{"formula": "TiMg₂GeO₆", "sg": "R3", "xc": "LDA", "calculated widest gap near the Fermi level [eV]": 3.185, "calculated gap between filled and empty levels [eV]": 3.185}
{"formula": "HfSnO₄", "sg": "I4₁md", "xc": "r²SCAN", "volume [Å³ per atom]": 12.3}
{"formula": "LiNa₂N₃C₃O₃", "sg": "Cm", "case": "P_N (site 1 of 2), substituted fraction x = 1/9", "xc": "PBE", "lattice constant a [Å]": 6.420, "lattice constant b [Å]": 11.00, "lattice constant c [Å]": 5.576, "mean distance from the doped site to its nearest neighbour [Å]": 1.605, "change in volume per atom [%]": 5.260}
{"formula": "SnGaAl₂Nb₁₂", "sg": "Fm-3", "xc": "LAK", "remark": "doubtful: it includes the strain energy of another functional's geometry", "formation energy [eV per atom]": -0.19}
{"formula": "CoPtO₂", "sg": "R-3m", "case": "N_O, x_N = 12.5%", "xc": "revPBE", "remark": "doubtful", "density of states within about 0.4 eV of the Fermi level [states/eV per atom]": 0.345}
{"formula": "antiperovskite AuCa₃N", "case": "C_N, x_C = 25%", "xc": "PBEsol", "density of states within about 0.4 eV of the Fermi level [states/eV per atom]": 0.554}
{"formula": "NiPdSi₂", "sg": "P4mm", "xc": "PBEsol", "density of states within about 0.2 eV of the Fermi level [states/eV per atom]": 0.284, "mean Fermi velocity [10⁵ m/s]": 6.378}
{"formula": "In4Sb3As", "sg": "P-43m", "case": "neutral Sb vacancy, 32-atom cell, from the pure elements", "xc": "PET-MAD-S 1.6 (machine-learned potential)", "formation energy [eV]": 2.44}
{"formula": "SnTi₂GeO₈", "sg": "P-1", "xc": "PBEsol", "density [g/cm³]": 5.423, "mean distance to the nearest neighbour [Å]": 1.929, "lattice constant a [Å]": 4.600, "lattice constant b [Å]": 5.475, "lattice constant c [Å]": 5.490, "mean distance from Sn to its 6 nearest neighbours [Å]": 2.055}
{"formula": "BiSbTe3", "case": "neutral Sb vacancy in a sheet, 20-atom cell", "xc": "PBEsol", "remark": "doubtful: the cell, or its vacuum, may be too small for this result", "height between the outermost atoms [Å]": 7.721, "mean outward shift of the defect site's first shell of neighbours [Å]": 0.199, "largest shift of a host atom [Å]": 0.848}
{"formula": "ordered Hf₀.₅Zr₀.₅O₂", "sg": "Pc", "case": "neutral V_O (site 4 of 4), 24-atom supercell, referenced to the pure elements", "xc": "PBEsol", "remark": "doubtful: it includes the strain energy of another functional's geometry", "formation energy [eV]": 6.59}
{"formula": "orthorhombic Ag₂SO₄", "sg": "Fddd", "case": "(001) slab, d_slab = 9.2 Å", "xc": "LAK", "remark": "doubtful: it includes the strain energy of another functional's geometry", "surface energy [J/m²]": 0.57}
{"formula": "Bi₂Sb₂STe₅", "sg": "Pm", "case": "2D sheet, layer number N = 1", "xc": "LDA", "remark": "doubtful", "electron affinity [eV]": 4.82}
{"formula": "Sn₂GeSi₃N₈", "sg": "Imm2", "case": "Al_Si (4-fold site), substituted fraction x = 1/6", "xc": "PET-OMat-S (machine-learned potential)", "substitution energy [eV]": -0.11}
{"formula": "rhombohedral FeLaO₃", "experiment": "FeLaO3 (Pnma): volume = 12.10 Å³/atom (50 K, diffraction)", "xc": "CHGNet 0.3.0 (machine-learned potential)", "volume [Å³ per atom]": 12.5}
{"formula": "stishovite (SiO2)", "sg": "P42/mnm", "case": "(110) surface, 11.9 Å film", "experiment": "SiO2 (amorphous): ionisation energy = 9.4 eV", "xc": "PBE", "ionization potential [eV]": 7.96}